Simulation summary

At the r²SCAN level, rhombohedral WHf4Si5 (R-3m, No. 166) (at 12 gigapascals) shows a volume of 17.0 Å³/atom. At the SevenNet-0 (machine-learned potential) level, MnZnTiO4 (Imma) (+0.75% uniaxial strain along [001]) shows an energy relative to the unstrained cell of 0.225 meV/atom and a uniaxial stress, positive in tension of 0.841 GPa. At the rVV10 level, tetragonal CdSnS2 (P4mm, No. 99) (at 2 gigapascals) (remark: doubtful) shows a density of states within about 0.4 eV of the Fermi level of 0.162 states/eV per atom. At the r²SCAN level, rhombohedral HgCdTe2 (R3m, No. 160) shows a formation energy of -0.38 eV/atom. Experiment gives SnTe (Fm-3m) a volume of 31.55 Å³/atom (diffraction). At the PBEsol level, rock-salt tin telluride (Fm-3m, No. 225) shows a volume of 31.1 Å³/atom. According to PBEsol, Zr3SiC4 (P-43m) has a volume of 14.6 Å³/atom. Experiment gives unstrained CdS (zincblende, F-43m) a band gap of 2.4 eV (300 K, direct). According to GW (G₀W₀@PBE), zinc-blende cadmium sulfide (-1% axial strain in the [001] direction) has a computed band gap of 1.90 eV. According to LDA, LiAlF4 (R-3m) has a mean electron effective mass of 0.57 m_e.